Computed values

vdW-DF-C09 run on LiFeN (P6_3mc), +1.5% [0001] uniaxial strain finished: volume = 10.6 Å³ per atom
PBE+D3(BJ) run on HfSSe (P3m1) finished: hole mass (harmonic mean over directions) = 0.289 m_e, shear modulus (Hill average) = 27.35 GPa, Young's modulus (Hill average) = 66.21 GPa, elastic constant C11 = 131.8 GPa, elastic constant C12 = 25.45 GPa
DFT (PBE) run on TiO2 (P4_2/nmc) finished: lattice constant a = 3.394 Å, lattice constant c = 5.315 Å, density = 4.333 g/cm³, mean distance to the nearest neighbour = 1.895 Å [lab value: TiO2 (rutile, P42/mnm): density 4.2 g/cm³]
DFT (LDA) run on SnWS2Se2 (P3m1) finished: density of states within about 0.2 eV of the Fermi level = 0.261 states/eV per atom
DFT (r2SCAN) run on TaSi (P6_3/mmc) finished: volume = 20.7 Å³ per atom
PET-OMAD-S (machine-learned potential) run on RuSe2 (P-3m1) (remark: doubtful: it includes the strain energy of another functional's geometry) finished: energy of formation = -0.18 eV per atom [lab value: RuSe2 (Pa-3): formation enthalpy -160 kJ/mol, or -0.56 eV per atom (at 298 K, from decomposition pressures)]
PBEsol+U+SOC run on BeZnSeTe (P3m1) finished: hole mass (harmonic mean over directions) = 0.257 m_e
DFT (PBE) run on 2H-CuInO2 finished: energy of formation = -1.11 eV per atom